When cadmium tin phosphide chalcopyrite ([110], [001] shear strain component = +3.6%) is calculated with DFT-PBEsol, the elastic strain energy is 4.190 meV atom⁻¹ and the τ_shear is 1.491 GPa.
When tantalum disilicide (TaSi2) (space group Cmcm, #63) is calculated with rev-vdW-DF2, the cell volume per atom is 15.1 Å3/atom. Experiment gives TaSi2 (P6422) a volume of 14.47 Å³/atom (diffraction).
We ran DFT-HSE06 on Al2SSe2 (space group P-3m1, #164) and found that its calculated minimum direct band gap is 2.058 eV.
We ran DFT-r2SCAN on Ba2AgB2Se6 (space group C2/m) and found that its cell volume per atom is 26.7 Å3/atom.
When LiAlSn2O6 (space group Pmm2, #25) is calculated with revTPSS, the calculated minimum direct band gap is 0.896 eV.
We ran DFT (LDA) on GeInSbTe4 (space group Cm) and found that its average DOS within approximately ±0.4 eV of the Fermi level is 0.260 states/eV per atom.
When FePt2Ga (space group P4/mmm, #123) is calculated with MS-PBEl, the average DOS within approximately ±0.2 eV of the Fermi level is 0.352 states/eV per atom, the average v_F is 3.274 10⁵ m/s, the degree of spin polarisation around E_F is -55.93 % and the maximum site-projected spin moment is 2.885 Bohr magnetons.
When MnCu5As (space group P4/mmm, #123) is calculated with DFT-PBEsol, the cell volume per atom is 13.3 Å3/atom.